r2SCAN+rVV10 gives silver bismuth telluride (No. 166) a bulk modulus of 56 GPa. r2SCAN+rVV10 gives Sr3Ga2O6 (I4/mmm) a computed band gap of 1.78 eV. r2SCAN+U predicts that a neutral Sn vacancy in K18Ni10Sn11O40 (P1) (Sn-rich) has a formation energy of 1.02 eV. r2SCAN+U predicts that Ba4Fe3Cr(SO4)8 (P-1) (remark: the magnetic order is undecided) has a largest atomic moment of 3.49 μB, a magnetisation of 0.00 T and a lead of parallel spins over the best other order of -1 meV per magnetic atom. r2SCAN gives Ni₂₄Ir₅ (No. 217) a net magnetic moment of 0.81 μB/atom. r2SCAN predicts that a (001) slab of LaAuO (No. 129) has a surface energy of 0.57 J/m2. HSE06 predicts that PbBi7V8O32 (P1) has a computed band gap with spin-orbit coupling of 1.99 eV. Experimentally, MnAs (phase not stated) has a density of 6.18 g/cm³ (hexagonal). r2SCAN gives manganese arsenide (No. 194) a density of 6.04 g/cm³, an energy above competing phases of 34 meV/atom, a cohesive energy of 3.46 eV/atom and a states at Fermi level of 0.33 per eV per atom. r2SCAN gives a (10-11) slab of MoHg₇As₇P₆ (No. 146) (remark: perhaps lowered by a distortion) a surface energy of 0.21 J/m2. r2SCAN gives a (103) slab of Ba₄Sc₃O₈ (No. 139) (remark: may be polar) a surface energy of 0.72 J/m2. r2SCAN predicts that the (211) surface of Ac3Ru4Ge13 (Pm-3n) (remark: perhaps lowered by a distortion) has a surface energy of 0.97 J/m2. r2SCAN predicts that the (11-2) surface of W4CoB4 (C2/m) (no spin) has a surface energy of 3.07 J/m2. r2SCAN gives La₆Cu₅Sb₈ (No. 82) a density of 7.35 g/cm³, an energy above competing phases of 10 meV/atom, a cohesive energy of 4.33 eV/atom and a states at Fermi level of 0.29 per eV per atom. r2SCAN gives CsAuSn₁₅Te₁₅ (No. 1) a computed least direct gap of 0.37 eV. a search for hops corrected in HSE06 (with a learned potential, which alone relaxed some or all structures) predicts that BeGa₂O₄ (No. 9) (ion: Cu, by: interstitial, directions: 1) has a migration barrier for interstitial Cu along the easiest path, by HSE06 of 2.45 eV. HSE06+D3 gives CsYZn₂Te₄ (No. 164) a computed band gap of 1.59 eV. r2SCAN predicts that Rb2MgCdF6 (P4/mmm) has a net magnetic moment of 0.00 μB/atom. r2SCAN predicts that CaAl₃ (No. 11) (spin-unpolarized) has a shear modulus of 38.4 GPa and a Young's modulus of 93.7 GPa. r2SCAN+rVV10 gives Tl₂InSe₃ (No. 72) a formation energy of -0.57 eV/atom. r2SCAN+rVV10 predicts that NaLi₄Ti₄Ga₆ (No. 123) (spin-unpolarized) has a volume of 17.8 Å³/atom. the study of a defect (r2SCAN, along one configuration coordinate) predicts that Te on I's site in Al16P8I13Br11 (P1) has a defect's Huang-Rhys factor of 13.6 and a room-temperature width of the acceptor's emission band of 0.37 eV. r2SCAN+U gives ZnMo2O4 (Pmma) a density of 6.31 g/cm³ and an energy above competing phases of 139 meV/atom. r2SCAN predicts that a (010) slab of Mg₃HfTa₆O₂₀ (No. 35) has an adsorption energy of whole H2 in r2SCAN of -0.28 eV. Experimentally, Al4SiC4 (P63mc) has a volume of 11.20 Å³/atom (298 K, diffraction). HSE06 gives Al4SiC4 (P63mc) a volume of 11.2 Å³/atom.